Calculated properties

With r²SCAN, we obtain for tetragonal CuGa3As2Se2 (P-4m2, #115) (at 1.5 GPa) a volume of 21.9 Å³/atom.

With r²SCAN, we obtain for PtAu5 (Cmmm) (-1.2% biaxial strain in the (100) plane) a volume of 17.0 Å³/atom.

With r²SCAN, we obtain for hexagonal V4InC2As (P-6m2, #187) a volume of 12.5 Å³/atom.

With GGA-PBEsol, we obtain for tetragonal GaVO4 (gallium vanadate) (I-4, #82) a volume of 20.4 Å³/atom.

With r²SCAN, we obtain for tetragonal BaSr2CaPd (P4/mmm, #123) a volume of 43.9 Å³/atom.

With GGA-PBEsol, we obtain for half-Heusler TiPtGe (F-43m, #216) a volume of 17.3 Å³/atom.

Calculations on Hf2CrIn (P4/mmm) with OFR2 yield a volume of 18.5 Å³/atom.

Calculations on trigonal ZrTi4VN6 (P3m1, #156) with PET-OMAD-S (machine-learned potential) yield a volume of 9.5 Å³/atom.

Calculations on orthorhombic NbMo2W (Ama2, #40) with HSE12 yield a volume of 16.2 Å³/atom.

Calculations on tetragonal ordered CuIn0.5Ga0.5S2 (I-4, #82) (-0.75% uniaxial strain along [110]) with LDA yield a volume of 19.0 Å³/atom.

With GGA-PBEsol, we obtain for tetragonal HfTiNbN3 (I4mm, #107) (at 3 GPa) a volume of 10.4 Å³/atom.

With MS1, we obtain for rock salt scandium monoselenide (Fm-3m, #225) (-1% biaxial strain in the (001) plane) a volume of 20.2 Å³/atom. As measured, unstrained ScSe (Fm-3m) has a volume of 20.09 Å³/atom (diffraction).

Calculations on orthorhombic platinum silicide (-1.5% biaxial strain in the (100) plane) with GGA-PBEsol yield a volume of 14.7 Å³/atom. Experiment gives unstrained PtSi (Pnma) a volume of 14.79 Å³/atom (diffraction).

With GGA-PBEsol, we obtain for orthorhombic LiSi2P3 (Imm2, #44) a volume of 18.8 Å³/atom.

Calculations on beta-beryllium oxide with BEEF-vdW yield a volume of 7.4 Å³/atom. When it is measured, the volume is 6.97 Å³/atom (diffraction).

With LDA, we obtain for tetragonal V3AuCu (I4mm, #107) a volume of 13.1 Å³/atom.